compound & symmetry & system & functional & remark & result & observed \\
\hline
HfNi4Sn & F-43m & - & DFT (r2SCAN) & - & V/N 13.3 Å³/atom & - \\
Sc2BiFeO6 & R3, No. 146 & (11-20) plane strained biaxially by +3% & PET-OMat-S (machine-learned potential) & - & V/N 12.9 Å³/atom & - \\
Mn2Ir4HgGe & R-3m, No. 166 & +3% biaxial strain parallel to (0001), zero out-of-plane strain & DFT (PBE) & - & mean nearest-neighbour (NN) spacing 2.596 angstrom; d_min(Mn–first shell) 2.629 angstrom; distance from manganese to the furthest atom in its first coordination sphere 3.209 angstrom & - \\
ordered OsGe0.25Si0.75 & R3, No. 146 & - & DFT (LDA) & - & theoretical density 14.20 g/cc; mean nearest-neighbour (NN) spacing 2.376 angstrom; lattice parameter along the a axis 6.690 angstrom; lattice parameter c 8.306 angstrom; Os-site bond length averaged over the 13 nearest neighbours 2.720 angstrom & - \\
CsCl-type CsF & Pm-3m & - & vdW-DF-cx & - & V/N 22.4 Å³/atom & CsF (Fm-3m): volume 27.11 Å³/atom (diffraction) \\
HfZrTi2O8 & Cm, No. 8 & under +1.12% shear between [010] and [100] & DFT (PBEsol) & doubtful & electron band mass 2.26 m₀ & - \\
MgZnPI & P3m1, No. 156 & pressure: 2 GPa & DFT (PBEsol) & - & harmonic average of the effective mass of holes over crystal directions 0.526 m₀ & - \\
In2GaSe2S2 & P3m1, No. 156 & pressure: 4 GPa & rSCAN & - & DOS near EF (about ±0.2 eV) 0.458 states/eV per atom & - \\
MgZnGeSb2 & P-6m2, No. 187 & - & DFT (LDA) & - & V/N 25.6 Å³/atom & - \\
carbon dioxide & P63/mmc, No. 194 & - & DFT (PBEsol) & - & calculated energy gap 3.96 eV & - \\
WSeTe & - & ultrathin sheet, +0.75% uniaxial strain along the shortest lattice vector & DFT (PBEsol) & doubtful & EA 3.89 eV & - \\
lanthanum disilicide & P4132, No. 213 & - & PET-OMat-S (machine-learned potential) & - & lowest Γ-point phonon frequency excluding acoustic modes (imaginary reported as negative) 50.45 cm-1 & - \\
ordered Sn1.5Ge3.5C & Cm, No. 8 & - & DFT (PBEsol) & doubtful & DOS near EF (about ±0.4 eV) 0.164 states/eV per atom & - \\
Ga4Al2P3As3 & P3m1, No. 156 & - & PET-OMat-S+D3(BJ) (machine-learned potential) & - & V/N 21.5 Å³/atom & - \\
LaCu3Pt2 & P6/mmm, No. 191 & - & DFT (r2SCAN) & - & calculated energy gap 0.00 eV & - \\
thenardite (sodium sulfate) & Fddd, No. 70 & (001) plane strained biaxially by +3% & DFT (PBEsol) & - & energy difference ΔE with respect to the unstrained lattice 5.024 meV per atom; mean in-plane stress (negative in compression) 2.117 GPa & - \\
ordered AlP0.5As0.5 & Cm, No. 8 & (001) plane strained biaxially by -1.6% & DFT (PBE) & - & lattice parameter along the a axis 6.773 angstrom; length of lattice vector b 11.73 angstrom; lattice parameter c 6.921 angstrom; theoretical density 3.062 g/cc; mean nearest-neighbour (NN) spacing 2.389 angstrom; d_min(P–first shell) 2.359 angstrom & - \\
Li4TeO5 & P-1, No. 2 & - & SevenNet-0 (machine-learned potential) & - & formation energy from the elements -1.78 eV atom⁻¹ & - \\
La4Pd3O10 & I4/mmm & - & DFT (PBEsol) & - & formation energy from the elements -2.15 eV atom⁻¹ & - \\
YSc2N3 & Cmcm, No. 63 & uniaxial strain ε = -0.75% along [010] & DFT (PBE) & without LO-TO splitting & maximum zone-center phonon frequency (no LO-TO splitting) 599 cm-1 & - \\
ordered Sn0.2Ge0.1Si0.7 & R3m, No. 160 & - & rev-vdW-DF2 & - & formation energy from the elements 0.13 eV atom⁻¹ & - \\
Ta2Nb2CN3 & P-6m2, No. 187 & - & DFT (PBE) & doubtful & DOS near EF (about ±0.2 eV) 0.384 states/eV per atom & - \\
AuGa8Sb & C222, No. 21 & - & PET-OMat-S (machine-learned potential) & - & lowest Γ-point phonon frequency excluding acoustic modes (imaginary reported as negative) 25.70 cm-1 & - \\
zirconium tetrachloride & P2/c, No. 13 & uniaxial strain ε = -1% along [100] & optB88-vdW & doubtful & harmonic average of the effective mass of holes over crystal directions 1.562 m₀ & - \\
hcp nickel & P63/mmc, No. 194 & - & DFT (LDA) & - & V/N 10.0 Å³/atom & Ni (Fm-3m): volume 10.94 Å³/atom (293 K, diffraction) \\
germanium diselenide & I-42d, No. 122 & - & DFT (PBEsol) & doubtful: it relaxed to a cell whose proportions differ from the given one's by over 8% & Hill-averaged shear modulus GH 10.83 GPa; modulus of elasticity (Hill average) 27.13 GPa; C11 33.06 GPa; C12 1.14 GPa; C13 21.83 GPa & GeSe2 (amorphous): shear modulus 10 GPa, Young's modulus 27.5 GPa \\
CuSn2ZnO4 & P4/nmm, No. 129 & - & r2SCAN+D3(BJ) & - & formation energy from the elements -1.13 eV atom⁻¹ & - \\
LiBiSn2O6 & P4/mmm, No. 123 & - & DFT (r2SCAN) & - & V/N 13.0 Å³/atom & - \\
VTiCN & R3m, No. 160 & - & MS2 & - & calculated energy gap 0.00 eV & - \\
SrHfNi4Si4 & C2/m, No. 12 & - & MACE-MPA-0 (machine-learned potential) & - & lowest Γ-point phonon frequency excluding acoustic modes (imaginary reported as negative) 76.40 cm-1 & - \\
Ca3Pb & Pm-3m & +1.6% uniaxial strain along [001], other dimensions held & AM05 & doubtful & DOS near EF (about ±0.2 eV) 0.302 states/eV per atom & - \\
Si5P6O25 & R-3, No. 148 & +3.6% biaxial strain parallel to (0001), zero out-of-plane strain & DFT (PBE) & - & mean in-plane stress (negative in compression) 6.115 GPa & - \\